Within r2SCAN+U, LuCuO3 (space group Ama2) is found to have a bulk modulus of 151 GPa.
GaAlS3 (space group Cc) was studied in DFT (r2SCAN), where its bulk modulus equals 37 GPa.
BrC₈K₂ (space group R3̄m, no. 166) was studied in DFT (r2SCAN), where its bulk modulus equals 68 GPa.
Within DFT (r2SCAN), Bi₂CaO₄ (space group P1̄, no. 2) is found to have a bulk modulus of 30 GPa.
Within r2SCAN+rVV10, LiInSi (space group F-43m) is found to have a bulk modulus of 57 GPa.
Within DFT (r2SCAN), Cs₂GaORbS₂ (space group P2₁/c, no. 14) is found to have a bulk modulus of 20 GPa.
Within r2SCAN+rVV10, Ba4Bi2CdZnO12 (space group R-3m) is found to have a bulk modulus of 118 GPa.
C₃MoV₂ (space group P6̄m2, no. 187) was studied in DFT (r2SCAN), where its bulk modulus equals 329 GPa.
HfCoSn (space group P-62m) was studied in DFT (r2SCAN), where its bulk modulus equals 149 GPa.
Within r2SCAN+U, O₁₈Rh₁₁V (space group Pc, no. 7) is found to have a bulk modulus of 259 GPa.
Within DFT (r2SCAN), N₃₆Sc₁₇Ti₁₈ (space group C2/m, no. 12) is found to have a bulk modulus of 248 GPa.
rocksalt GeS was studied in r2SCAN+D4, where its bulk modulus equals 66 GPa. In the lab, GeS (alpha-SnS type, Pnma) shows a bulk modulus of 40.7 GPa.
SrPbSn2 (space group R-3m) was studied in DFT (r2SCAN), where its bulk modulus equals 36 GPa.
Within DFT (r2SCAN), Al₃LuS₆ (space group R3, no. 146) is found to have a bulk modulus of 95 GPa.
Within DFT (r2SCAN), CaIn₂O₄ (space group Fd3̄m, no. 227) is found to have a bulk modulus of 134 GPa.
Within r2SCAN+U, CrO₂ (space group P3̄1m, no. 162) is found to have a bulk modulus of 222 GPa. In experiments on CrO2 (P42/mnm), the bulk modulus is 235 GPa (powder, high-pressure X-ray diffraction).